Simulation summary

At the TPSS level, a Ti_Ta center (site 2 of 2) in monoclinic YLuTa₂O₈ [#3] (1 in 4) shows a total magnetic moment per cell of 1 μB and a maximum spin magnetic moment on a single atom of 0.118 μB.
According to DFT-PBEsol, the (110) facet of tetragonal potassium bismuth sulfide (KBiS₂) [#123] (11.8 Å film) has a theoretical smallest valence-to-conduction band gap at the same k-point of 0.172 eV. Measurements on bulk KBiS2 (alloy, Fm-3m) find a band gap of 1.23 eV (diffuse reflectance).
According to optB88-vdW, a neutral As_Bi center in rhombohedral InGaAsBi [#160] (28-atom cell) has a theoretical gap between the highest occupied and lowest unoccupied levels of 0.000 eV.
According to DFT-PBEsol, the (10-10) surface of RuCo [P-3m1] (9.2 Å film) has an electron work function of 4.6 eV.